Formula  Space group  Case  Theory  Remark  Result  measured
Ba2La4SO7  #160  +4.5% biaxial strain parallel to (0001)  GAM  -  volume 23.6 A^3/atom  -
Mg4LaAg  #123  in the unit cell of Mg4ScAg  DFT-PBEsol  without LO-TO splitting  highest phonon wavenumber at q = 0 (without LO–TO splitting) 282 cm-1  -
TiNb5N3  #8  -  DFT-PBEsol  -  bulk elastic modulus 267 GPa  -
TlCdInI2Br4  #5  -  DFT-HSE06  -  calculated smallest direct gap 3.143 eV  -
ordered Sn0.25Si0.75  #166  -3% biaxial strain parallel to (0001)  DFT-PBEsol  -  elastic strain energy 21.00 meV per atom; average in-plane normal stress (+ tensile, − compressive) -4.982 GPa  -
W2NiAl3  #166  -  r2SCAN+rVV10  -  DOS within ~0.2 eV of E_F 0.395 states/eV per atom  -
PbMoF6  #166  in the unit cell of BaMoF6  LDA+SOC  -  DOS within ~0.2 eV of E_F 0.951 states/eV per atom; highest spin magnetic moment among all atomic sites 1.627 μ_B; largest single-atom μ_orb (magnitude) 0.386 μ_B  -
Hf2WNi  #123  -  DFT-PBEsol  without LO-TO splitting  highest phonon wavenumber at q = 0 (without LO–TO splitting) 168 cm-1  -
TiMo2GaC2  P63/mmc  -  DFT-r2SCAN  -  E_f -0.54 eV/atom  -
Sn3SeS5  R3  -2.25% uniaxial strain along [11-20]  r2SCAN+D3(BJ)  without LO-TO splitting  highest phonon wavenumber at q = 0 (without LO–TO splitting) 343 cm-1  -
Ti2IrSi5  #21  in the unit cell of Ti2IrAl5  DFT-PBEsol  -  DOS within ~0.2 eV of E_F 0.553 states/eV per atom  -
MgAgSn2  #123  -  DFT (LDA)  -  DOS within ~0.2 eV of E_F 0.368 states/eV per atom; ⟨v_F⟩ 10.16 10⁵ m/s  -
Au3NbSeS2Te  #8  -  HISS  -  bulk elastic modulus 34 GPa  -
LuHAt2  #194  under an applied pressure of 4 GPa  rVV10  -  volume 25.1 A^3/atom  -
bromine monochloride  #63  +1% biaxial strain parallel to (100)  HSE06+D3  -  lowest zone-centre optic mode frequency (negative when imaginary) -133.0 cm-1  -
Sc5AgS8  F-43m  -  DFT-r2SCAN  -  volume 22.1 A^3/atom  -
tetragonal SiS2  I-42d  +1.6% biaxial strain in the (001) plane  PBE0-1/3  -  volume 22.5 A^3/atom  unstrained SiS2 (I-42d): volume = 21.34 Å³/atom (diffraction)
LiGaSn2O6  R3  -  SevenNet-0+D3(BJ) (machine-learned potential)  -  c44 70.55 GPa; ν_H 0.286; speed of sound (longitudinal, polycrystalline) 6.232 km s⁻¹; S-wave velocity of the polycrystalline material 3.412 km s⁻¹; Debye temperature from elastic constants 507.8 K  -
beta-lead(II) oxide  -  -  HSE12  -  calculated smallest direct gap 3.565 eV  PbO (P4/nmm): smallest direct gap = 2.84 eV (300 K, optical absorption)
InGa5As6  #146  -  DFT-r2SCAN  -  calculated density 5.345 g/cc; average distance from each atom to its closest neighbor 2.466 angstrom; length of lattice vector a 7.008 angstrom; length of lattice vector c 20.01 angstrom; mean distance between the arsenic site and the 4 closest atoms 2.487 angstrom  -
CaLaPdZn2  #44  +1.2% biaxial strain parallel to (100)  DFT-HSE06  -  calculated E_gap 0.00 eV  -
ordered Mg0.25Cd0.25Zn0.5S  #111  -  DFT-HSE06  -  length of lattice vector a 5.575 angstrom; length of lattice vector c 5.645 angstrom; calculated density 3.745 g/cc; average distance from each atom to its closest neighbor 2.397 angstrom; min. Cd–1NN distance 2.523 angstrom; longest Cd bond length in the first coordination shell 2.523 angstrom  -
Mg2Sb2SeS3I2  Cm  -  DFT-PBEsol  -  volume 24.9 A^3/atom  -
Ni2Co3Pd  #187  -  EAM (force field)  -  lowest zone-centre optic mode frequency (negative when imaginary) 57.33 cm-1  -